Calculations on a (010) film of Ca3Pd (about 10 Å thick, with La for the outermost Ca) with optB86b-vdW yield a calculated band gap of 0.00 eV.
With HSE06, we obtain for a (100) slab of CaNiO3 in I4/mcm, #140 (10.1-Å-thick slab) a spin polarisation near the Fermi level of 100 % and a largest spin moment on one atom of 0.987 μB.
Calculations on substitutional sulfur on the oxygen site (4-fold site) in KAgCO3 in Ibca, #73 (1-in-12 replacement) with HSE06 yield a calculated widest gap near the Fermi level of 3.739 eV and a calculated gap between filled and empty levels of 3.739 eV.
With r2SCAN, we obtain for MoPt2-type WPt2 a lattice constant a of 2.773 Å, a lattice constant b of 3.954 Å and a lattice constant c of 8.301 Å.
Calculations on Au4AgSn in C2/m with PBEsol yield a bulk modulus of 136 GPa.
Calculations on A15 Ti3Pt with r2SCAN+rVV10 yield an energy of formation of -0.70 eV per atom.
With r2SCAN, we obtain for Zr2In in C2/m a density of states within about 0.2 eV of the Fermi level of 0.576 states/eV per atom.
With r2SCAN, we obtain for a neutral native lead interstitial in Pb4S3Se in Pmmm, #47 (pure-element reservoirs, 32-atom supercell) (remark: doubtful: it includes the strain energy of another functional's geometry) a defect formation energy of 2.93 eV.
With mBJ, we obtain for Cs2CdNiF6 in Fm-3m, #225 (remark: not the ground state) a largest spin moment on one atom of 1.866 μB.
Calculations on substitutional sodium on the niobium site in cubic perovskite BaNbO3 (1-in-8 replacement) with HSE06 (remark: doubtful) yield a density of states within about 0.4 eV of the Fermi level of 0.126 states/eV per atom.
Calculations on CaCd2TeO6 in R3 with PBEsol yield a density of 6.164 g/cm³, a mean distance to the nearest neighbour of 2.035 Å, a lattice constant a of 5.597 Å, a lattice constant c of 14.55 Å and a mean distance from Cd to its 3 nearest neighbours of 2.220 Å.
Calculations on Pb substituting for Sn (next to 3 S and 3 Se) in NbSn4S8Se2 in P-3m1 (1 in 16) with HSE06+D3(BJ) (remark: doubtful: it includes the strain energy of another functional's geometry) yield a substitution energy of 1.57 eV.
With PBEsol, we obtain for hexagonal Fe3Sn a density of states within about 0.4 eV of the Fermi level of 0.763 states/eV per atom, a spin polarisation near the Fermi level of -24.50 % and a largest spin moment on one atom of 2.239 μB. When Fe3Sn (P63/mmc) is measured, the ordered moment is 2.27 μB (single crystal, for Fe, 2 K, SQUID saturation magnetisation per Fe).
Calculations on Mg4Au5Cu in P4/mmm with r2SCAN+SOC yield a density of states within about 0.4 eV of the Fermi level of 0.266 states/eV per atom.
With SevenNet-l3i5 (machine-learned potential), we obtain for TiVO4 in I41md a shear modulus (Hill average) of 90.91 GPa, a Young's modulus (Hill average) of 240.2 GPa, a highest zone-centre vibration of the computed cell of 765.5 cm⁻¹, an energy of mixing from VO2 and TiO2 in the Pnnm structure of 1.251 meV/atom, a Poisson's ratio (Hill average) of 0.321 and a longitudinal speed of sound in a polycrystal of 8.966 km/s.
Calculations on Nb5Tl in Cmmm, #65 with HISS+SOC yield a volume of 18.3 Å³ per atom.